Computed values

Calculations on bcc Nb with PBEsol yield a ρ of 8.838 g cm⁻³, an average nearest-neighbor distance ⟨dNN⟩ of 2.830 Å, an a of 3.268 Å and a Nb-site bond length averaged over the 8 nearest neighbours of 2.830 Å. When it is measured, the density is 8.55 g/cm³ (cubic) and a = 3.294 Å (bcc, 293 K, X-ray diffraction).
With PET-OMat-S (machine-learned potential), we obtain for trigonal TiNbC (titanium niobium carbide) [No. 156] a lowest optical phonon frequency at Γ (imaginary shown as negative) of 201.6 cm-1.
With PBEsol, we obtain for rock-salt MgS (remark: without LO-TO splitting) a highest Γ-point phonon frequency of 246 cm-1. In experiments on it, the highest zone-centre phonon is 240 cm⁻¹ (infrared spectroscopy).
Calculations on tetragonal AlBN2 [No. 115] with PBEsol yield a mean κ_lat (T = 300 K) of 117.4 W/m·K, an in-plane (⊥ c) lattice thermal conductivity at 300 K of 124.4 W/m·K, a κph ∥ c at 300 K of 103.5 W/m·K and a direction-averaged lattice contribution to the thermal conductivity at 300 K with every element isotopically pure of 120.4 W/m·K.
Calculations on tetragonal CuInO2 (copper indium oxide) [No. 122] with r2SCAN yield a calculated bandgap energy of 0.00 eV.
Calculations on sphalerite-type CdTe with HSE03 yield a calculated smallest valence-to-conduction band gap at the same k-point of 1.280 eV. When CdTe (F-43m) is measured, the band gap is 1.5 eV (sphalerite, at Γ).
With revPBE, we obtain for MoCoRhCu [I-4m2] (remark: doubtful: it includes the strain energy of another functional's geometry) a formation energy of 0.14 eV/atom.
With PBEsol, we obtain for rhombohedral MgZnSe2 (magnesium zinc selenide) [No. 160] an a of 4.084 Å, a unit-cell edge length c of 20.14 Å, a ρ of 4.242 g cm⁻³ and an average nearest-neighbor distance ⟨dNN⟩ of 2.473 Å.
Calculations on tetragonal ZrTaC2 (zirconium tantalum carbide) [No. 123] with PBEsol yield a bulk modulus of 289 GPa.
Calculations on trigonal Zn2STe [No. 156] (at 0.5 GPa) with LDA yield an effective mass of electrons of 0.14 m₀.
Calculations on zinc-blende ZnSe [F-43m] (-1% biaxial strain in the (111) plane) with AM05 yield an elastic strain energy of 2.056 meV per atom and an average in-plane stress (tensile positive) of -1.334 GPa.
Calculations on cubic Ga3BP4 [No. 215] with LDA (remark: doubtful) yield an effective mass of electrons of 0.29 m₀.